Simulation summary

1. YSc (space group P-6m2), +1.5% uniaxial strain along [0001], other dimensions held: PBEsol mean distance to the nearest neighbour 3.353 Å, shortest distance from Sc to its first shell of neighbours 3.353 Å, longest distance from Sc to its first shell of neighbours 3.446 Å
2. HfZr2Se6 (space group P-3m1): SCAN (remark: doubtful) density of states within about 0.2 eV of the Fermi level 0.185 states/eV per atom
3. Al2PAs (space group Cm): PBEsol hole mass (harmonic mean over directions) 0.283 m_e
4. Ge4S2SeTe (space group Pm), +2% biaxial strain in the (001) plane, other dimensions held: rSCAN mean electron mass 0.25 m_e
5. Na6Li2CrO6 (space group R-3): PBE+U net moment 0.1 μB/atom
6. NbWO4 (space group P21/c): PBE density of states within about 0.4 eV of the Fermi level 0.942 states/eV per atom
7. K4SnS4 (space group P-43m), +1.5% biaxial strain in the (001) plane: PET-MAD-S 1.6 (machine-learned potential) energy relative to the unstrained cell 1.870 meV/atom, mean in-plane stress, positive in tension 0.625 GPa
8. rutile GeO2 (space group P42/mnm), on the lattice of VO2: PBEsol elastic constant C33 595.3 GPa, elastic constant C44 127.3 GPa, Poisson's ratio (Hill average) 0.236, longitudinal speed of sound in a polycrystal 7.683 km/s, transverse speed of sound in a polycrystal 4.515 km/s, elastic Debye temperature 700.8 K; vs expt.: unstrained GeO2 (P42/mnm): C33 599.4 GPa (single crystal, ultrasonics), C44 161.5 GPa (single crystal, ultrasonics); unstrained GeO2 (rutile, P42/mnm): longitudinal speed of sound 8.56 km/s (298 K), transverse speed of sound 4.85 km/s (polycrystal), Debye temperature 773.3 K (293 K, from elastic constants, Hill average of single-crystal elastic constants, ultrasonic pulse); unstrained GeO2 (tetragonal, P42/mnm): Poisson's ratio 0.26
9. NaCoZr2F11 (space group C2/m), +1% uniaxial strain along [010]: PET-OMat-S (machine-learned potential) energy relative to the unstrained cell 0.549 meV/atom, uniaxial stress, positive in tension 1.182 GPa
10. TaW2O8 (space group Amm2): PBEsol density of states within about 0.4 eV of the Fermi level 0.196 states/eV per atom
11. HfZr2S6, 2D sheet: PBE ionization energy 6.3 eV
12. TaMoS4, sheet, -0.5% uniaxial strain in its plane, at right angles to a shortest lattice vector: PBEsol transverse strain in the plane 0.134 %
13. Fe3CoMn3 (space group Cm): PBEsol (remark: doubtful) shortest distance from Mn to its first shell of neighbours 2.394 Å, longest distance from Mn to its first shell of neighbours 2.440 Å
14. cubic perovskite PbSnO3 (space group Pm-3m): HSE06@PBE theoretical band gap 2.7 eV; vs expt.: PbSnO3 (Fd-3m): band gap 2.8 eV (powder, UV-vis diffuse reflectance)
15. PbZnSe2 (space group P3m1): PET-MAD-S 1.6+D3(BJ) (machine-learned potential) lowest optical phonon at the zone centre (negative if imaginary) 13.22 cm⁻¹
16. NiAgCu2 (space group P4/mmm): EAM (force field) shear modulus (Hill average) 23.34 GPa, Young's modulus (Hill average) 65.47 GPa, elastic constant C11 127.1 GPa, elastic constant C12 98.89 GPa, elastic constant C13 108.6 GPa, elastic constant C33 121.9 GPa
17. rocksalt CaS (space group Fm-3m), +0.75% biaxial strain in the (001) plane: PBE (remark: doubtful) mean electron mass 0.44 m_e
18. VW3Ge2Si6 (space group Cm): WC density of states within about 0.4 eV of the Fermi level 0.263 states/eV per atom
19. SiO2 (space group P6222), +3% biaxial strain in the (10-10) plane: PBEsol lattice constant c 5.733 Å, density 2.336 g/cm³, mean distance to the nearest neighbour 1.628 Å, shortest distance from O to its first shell of neighbours 1.625 Å, longest distance from O to its first shell of neighbours 1.637 Å, strain normal to the (10-10) plane -3.134 %; vs expt.: unstrained SiO2 (β-quartz, P6222): a = 4.999, c = 5.459 Å, density 2.53 g/cm³
20. Li2TaNbO6 (space group R-3), +3.6% biaxial strain in the (0001) plane, other dimensions held: LDA energy relative to the unstrained cell 26.20 meV/atom, mean in-plane stress, positive in tension 10.41 GPa
21. Mg2CdZnO4 (space group Pm): AM05 mean electron mass 0.22 m_e
22. SnSe2 (space group I-42d): revPBE (remark: doubtful: it includes the strain energy of another functional's geometry) energy of formation -0.2 eV/atom; vs expt.: SnSe2 (P-3m1): formation enthalpy -124.7 kJ/mol (298 K)
23. Sc5InN6 (space group C2/m): PBEsol energy of formation -1.7 eV/atom
24. Bi2Se3 (space group Pnma), -1.5% biaxial strain in the (010) plane: LDA volume 27 Å³/atom; vs expt.: unstrained Bi2Se3 (Pnma): volume 28.11 Å³/atom (diffraction)